Computed values

r2SCAN meta-GGA run on Zn7BeTeSe7 in P3m1 finished: volume per atom = 22.8 Å³/atom
r2SCAN meta-GGA run on K11Pt4(HSO3)4(SO3)4Br2Cl7 in P1 finished: volume per atom = 19.2 Å³/atom
r2SCAN+rVV10 run on HgMo2Te4 in P-3m1 finished: volume per atom = 26.1 Å³/atom
HSE06 hybrid DFT run on CuSiB6 in Cmce finished: volume per atom = 8.9 Å³/atom
r2SCAN+D4 run on As4S4 in C2/c finished: volume per atom = 25.4 Å³/atom; vs measured: volume = 25.38 Å³/atom (diffraction)
HSE06 hybrid DFT run on YCu2ScTe2Se2 in P3m1 finished: volume per atom = 25.3 Å³/atom
r2SCAN+rVV10 run on KTl2In3Te2Se4 in I4/mcm finished: volume per atom = 29.7 Å³/atom
r2SCAN meta-GGA run on Rb2BaSiO4 in P213 finished: volume per atom = 18.0 Å³/atom
GGA-PBEsol run on GeTe in I4/mmm finished: volume per atom = 27.9 Å³/atom; vs measured: GeTe (Fm-3m): volume = 26.81 Å³/atom (diffraction)
r2SCAN meta-GGA run on KAlTe2 in I4/mcm finished: volume per atom = 32.7 Å³/atom
r2SCAN meta-GGA run on YSnSb4Te4 in R-3m finished: volume per atom = 33.5 Å³/atom
r2SCAN meta-GGA run on LiSn2F9 in P-3c1 finished: volume per atom = 12.9 Å³/atom
r2SCAN+rVV10 run on Bi4TeS5 in P2/m finished: volume per atom = 27.6 Å³/atom
r2SCAN meta-GGA run on TbIrSi in Pnma finished: volume per atom = 18.0 Å³/atom; vs measured: volume = 17.88 Å³/atom (diffraction)
r2SCAN+rVV10 run on InSn3 in I-42d finished: volume per atom = 27.4 Å³/atom
r2SCAN meta-GGA run on Nb7Pd4Pt12Au4 in C2/m finished: volume per atom = 15.9 Å³/atom
HSEsol run on K40Cu7GaO16Se8 in Imm2 finished: volume per atom = 26.5 Å³/atom
r2SCAN+rVV10 run on Tl3Si26 in P-3m1 finished: volume per atom = 21.2 Å³/atom
r2SCAN meta-GGA run on SrYGe in I4/mmm finished: volume per atom = 30.4 Å³/atom
r2SCAN+U run on Ni3MnO4 in Pm-3m finished: volume per atom = 9.6 Å³/atom
r2SCAN meta-GGA run on Y7InN7 in P4/mmm finished: volume per atom = 15.5 Å³/atom
r2SCAN meta-GGA run on Mg4MnTaN6 in C2 finished: volume per atom = 9.9 Å³/atom
r2SCAN meta-GGA run on Ho2ScRu2Si3 in C2/m finished: volume per atom = 18.1 Å³/atom
r2SCAN meta-GGA run on Sr4In in Pbcm finished: volume per atom = 48.1 Å³/atom